Calculations on Sn2GaO [R3m] with r2SCAN+D3(BJ)-ATM yield a theoretical band-gap energy of 0.0 eV. Calculations on tetragonal TiPtPd [P4/nmm] with HSE yield a theoretical band-gap energy of 0.0 eV. Calculations on monoclinic Sr3Ca3CoCu2Al3 [Cm] (at 0.5 GPa) with HSE03+SOC yield a theoretical band-gap energy of 0.0 eV. Calculations on monoclinic In2PbBr2I2 [C2/m] with r2SCANh yield a theoretical band-gap energy of 2.3 eV. Calculations on WMo2 [P-1] with HSE yield a theoretical band-gap energy of 0.0 eV. With rMS-RPBEl, we obtain for tetragonal BaNa2Y [P4/mmm] (on the lattice of BaCa2Y) a theoretical band-gap energy of 0.0 eV. Calculations on monoclinic Ag2BiSbSe4 [P2/m] with r²SCAN (remark: doubtful: the gap is so narrow that the bands may be crossed or inverted) yield a theoretical band-gap energy of 0.1 eV. Calculations on Rh3AsP [I212121] (+2.4% biaxial strain in the (100) plane) with HISS yield a theoretical band-gap energy of 0.0 eV. With HSE, we obtain for monoclinic Mg4Pt3AuGa2 [C2] (+1% biaxial strain in the (001) plane) a theoretical band-gap energy of 0.0 eV. Calculations on cubic VIrGe [F-43m] with HLE16 yield a theoretical band-gap energy of 0.2 eV. With WC, we obtain for CdY2Ag [P4/mmm] (+2.4% biaxial strain in the (001) plane) a theoretical band-gap energy of 0.0 eV. Calculations on cubic WRu2Zn [Fm-3m] (at 5 GPa) with GGA-PBEsol yield a theoretical band-gap energy of 0.0 eV. With HSE, we obtain for Mg2Sb2S4BrCl [Cm] a theoretical band-gap energy of 2.6 eV. Calculations on tetragonal Sr2ZnMoO6 [I4/m] with HSE12 yield a theoretical band-gap energy of 4.2 eV. Measurements on Sr2ZnMoO6 (I4/m) find a band gap of 2.7 eV (powder, diffuse reflectance). With PBEsol+D3(BJ), we obtain for orthorhombic LiAl3 [Cmmm] a theoretical band-gap energy of 0.0 eV. Calculations on SnGeSiO6 [P312] with revPBE0 yield a theoretical band-gap energy of 4.9 eV. Calculations on tetragonal BaSrCu2S2F2 [P4mm] (+3.6% shear strain between [110] and [001]) with r²SCAN yield a theoretical band-gap energy of 2.0 eV. Calculations on orthorhombic AlS [Pnnm] with DSH yield a theoretical band-gap energy of 3.0 eV. With GW (G0W0@r2SCAN), we obtain for rhombohedral MgCdZnTe3 [R3m] a theoretical band-gap energy of 2.2 eV. With WC, we obtain for layered antiperovskite Na4OI2 a theoretical band-gap energy of 2.3 eV. With HSEsol, we obtain for monoclinic CdSnS2 [C2/m] a theoretical band-gap energy of 0.2 eV. With GGA-PBEsol, we obtain for orthorhombic YNiB2 [Amm2] (at 6 GPa) a theoretical band-gap energy of 0.0 eV. Calculations on rhombohedral BiGaF6 [R-3] (+0.5% biaxial strain in the (11-20) plane) with PBE0+SOC (remark: doubtful: the k-points may have missed a band edge, or a crossing of bands) yield a theoretical band-gap energy of 6.3 eV. With N12-SX, we obtain for Ge4SF6 [R3] (at 4.5 GPa) a theoretical band-gap energy of 3.8 eV.